Simulation summary

PBEsol gives Pb2ZrSnO6 (Pmm2, orthorhombic) (under biaxial strain of +2% in the (001) plane, other dimensions fixed) a calculated VBM–CBM gap of 2.52 eV.
r2SCAN gives BaNiC2O6 (R-3m) (remark: not the ground state) a calculated VBM–CBM gap of 2.32 eV.
HSE06 predicts that Sc2OS2 (P4/nmm, tetragonal) (+1.2% biaxial strain parallel to (001)) has a calculated VBM–CBM gap of 0.66 eV.
GAM predicts that Sc3Cu4 (I4/mmm, tetragonal) (+0.8% biaxial strain parallel to (001)) has a calculated VBM–CBM gap of 0.00 eV.
HSE12+SOC predicts that CaAuLi3 (I4mm, tetragonal) has a calculated VBM–CBM gap of 0.00 eV.
LDA predicts that Hg2ZnSb2 (P3m1, trigonal) has a calculated VBM–CBM gap of 0.00 eV.
SOGGA predicts that TiPt2S3Se3 (P3m1, trigonal) (remark: doubtful: the gap is so narrow that the bands may be crossed or inverted) has a calculated VBM–CBM gap of 0.06 eV.
HSE06 gives PdAgSn4 (P4/mmm, tetragonal) a calculated VBM–CBM gap of 0.00 eV.
HSE06 gives ordered CuIn0.5Al0.5O2 (P2/m, monoclinic) (under 3 GPa pressure) a calculated VBM–CBM gap of 2.60 eV.
HSE06 gives MoNi2Ag (P4/mmm, tetragonal) a calculated VBM–CBM gap of 0.00 eV.
GW (G0W0@PBEsol) predicts that InSe (Pm-3m, cubic) (in the InTe lattice) has a calculated VBM–CBM gap of 0.00 eV. Experimentally, unstrained InSe (γ (InSe-I)) has a band gap of 1.27 eV (298 K).
PBEsol predicts that Pd3RuTe6 (Cm) has a calculated VBM–CBM gap of 0.00 eV.
HSE06 predicts that Cs4AsI (Imma) has a calculated VBM–CBM gap of 0.26 eV.
r²SCAN+rVV10 predicts that MoV3S4Se4 (P3m1, trigonal) has a calculated VBM–CBM gap of 0.00 eV.
r2SCAN predicts that Cu3AsS4 (I-42m) (+2.4% biaxial strain in the (100) plane, other dimensions held) has a calculated VBM–CBM gap of 0.00 eV. In the lab, unstrained Cu3AsS4 (I-42m) shows a band gap of 1.2 eV.
evGW@r²SCAN predicts that SnCl2F (I4/mmm, tetragonal) (in the PbCl2F lattice) has a calculated VBM–CBM gap of 4.50 eV.
HSE06+D3(BJ) gives C20H12F2N4O4 (C2/c, monoclinic) (+1% biaxial strain parallel to (100)) a calculated VBM–CBM gap of 2.51 eV.
DD-RSH-CAM gives Al2SSeTe (Cm, monoclinic) a calculated VBM–CBM gap of 2.48 eV.
HSE06 predicts that SbGaO2Se (P4mm, tetragonal) (+1.5% biaxial strain parallel to (001)) has a calculated VBM–CBM gap of 1.34 eV.
sX-LDA predicts that ScHfNO2 (I212121) (-1% biaxial strain in the (001) plane) has a calculated VBM–CBM gap of 3.19 eV.
PBEsol predicts that FeB (Cmcm, orthorhombic) (ε_[010] = +1%, uniaxial) has a calculated VBM–CBM gap of 0.00 eV. When unstrained FeB (Pnma) is measured, the band gap is 0 eV (a metal, no gap).
PBEsol predicts that TaCu (Cmme, orthorhombic) (in the TaAu lattice) has a calculated VBM–CBM gap of 0.00 eV.
HSE06 predicts that CaIrP (Pmc21, orthorhombic) has a calculated VBM–CBM gap of 0.00 eV.
PBEsol gives NbWCN (P3m1) (at 3 GPa) a calculated VBM–CBM gap of 0.00 eV.